Computed values

compound  symmetry  system  method  mean atomic volume [A^3/atom]  experiment
PbCoZrLi  P4222  -  r2SCAN  17  -
Sc6SeTe8  P3m1  -  rev-vdW-DF2  29  -
SbSc3Se6  P21/m  -  r2SCAN+D3(BJ)  24  -
AuNi2Zr5  P-4m2  -  SevenNet-0 (machine-learned potential)  19  -
MnSO4  Cmcm  -3.6% biaxial strain in the (001) plane  r2SCAN  12  unstrained MnSO4 (Cmcm): volume 12.09 Å³/atom (diffraction)
BiCs4PO5  Cm  -  r2SCAN  26  -
Hg6Se4TeS  C222  -  Stillinger-Weber (force field)  28  -
C22H14N2O2S  C2/c  biaxially strained by +0.8% in the (100) plane  r2SCAN+D4  10  unstrained C22H14N2O2S (C2/c): volume 10.67 Å³/atom (293 K, diffraction)
Ag5SbTe4  C2/m  -  SOGGA  24  -
Mg3Ni2Y  P6/mmm  -  PBEsol  18  -
orthorhombic NaBF4  -  -  LDA  11  volume 12.11 Å³/atom (diffraction)
NbPd7  Fm-3m  at 3 GPa  SevenNet-l3i5 (machine-learned potential)  15  -